Simulation summary

Lu2CN2O2 (space group P63/mmc) by revPBE0 → theoretical minimum direct band gap 6.067 eV
CdMgSeTe (space group R3m) by PBEsol+D3(BJ) → harmonic mean of the directional hole effective masses 0.253 m_0
MgPb3Sn2Te6 (space group C2/m), at 2 GPa by DFT (r2SCAN) → average volume per atom 31.3 Å³ per atom
Ba2O6SrZn3 (space group C2) by HISS → polycrystalline shear modulus in the Voigt-Reuss-Hill approximation 39.56 GPa, polycrystalline Young's modulus (Hill) 104.9 GPa, highest phonon frequency at q = 0 for the cell used in the calculation 670.8 cm^-1, enthalpy of mixing ΔH_mix from the P3121 end members BaZnO2 and SrZnO2 2.441 meV per atom, polycrystalline Poisson's ratio ν (Hill average) 0.325, polycrystalline longitudinal sound velocity 5.203 km/s
Al2In6O (space group Fm-3m) by HSE03 → lowest ω_opt(Γ) (< 0 if imaginary) -41.18 cm^-1
AlN (space group Fm-3m), -0.5% biaxial strain in the (111) plane by hybrid DFT (HSE06) → theoretical E_gap 6.19 eV [expt.: unstrained AlN (wurtzite, P63mc): band gap 6.28 eV (300 K)]
AuCo2Fe2Ti (space group Imm2) by EAM (force field) → average volume per atom 13.2 Å³ per atom
cubic O3W, +2.4% biaxial strain in the (111) plane by DFT-PBEsol → total energy per atom referenced to zero strain 14.23 meV per atom, average in-plane stress (σxx + σyy)/2 (tensile > 0) 7.045 GPa
K4H2O2BrCl (space group Pm) by DFT-PBEsol (remark: doubtful) → harmonic mean of the directional hole effective masses 2.850 m_0
Al7As5Sb2 (space group R3m), at 6 GPa by hybrid DFT (HSE06) → a-axis lattice constant 4.014 Å, lattice parameter c 68.97 Å, ρ 4.177 g/cm^3, average distance from each atom to its closest neighbor 2.436 Å, d_min(Al–first shell) 2.403 Å, longest Al–X distance (X = first-shell neighbor) 2.587 Å
GeS2Se6Sn3 (space group P3m1) by rVV10 → polycrystalline shear modulus in the Voigt-Reuss-Hill approximation 15.68 GPa, polycrystalline Young's modulus (Hill) 41.05 GPa, c11 94.74 GPa, c12 33.83 GPa, c13 21.11 GPa, c33 32.31 GPa
H2Rb2SSe (space group Pm) by DFT-PBEsol → lowest ω_opt(Γ) (< 0 if imaginary) 27.09 cm^-1, ⟨ε∞⟩ 3.052, n_avg (long-wavelength limit, mean over directions) 1.747
N3Nb5Ti (space group Cm) by DFT-PBEsol → electron-phonon coupling strength λ 0.291, average distance an electron travels between collisions at 300 K 7.600 nm
CSScY (space group P-3m1) by hybrid DFT (HSE06) → average volume per atom 17.1 Å³ per atom
Mg3Se4Zn (space group P-43m) by DFT (r2SCAN) → harmonic mean of the directional hole effective masses 0.490 m_0
Ca2NH (space group P-3m1) by MACE-MPA-0 (machine-learned potential) → average volume per atom 16.9 Å³ per atom [expt.: Ca2NH (Fd-3m): volume 16.28 Å³/atom (293 K, diffraction)]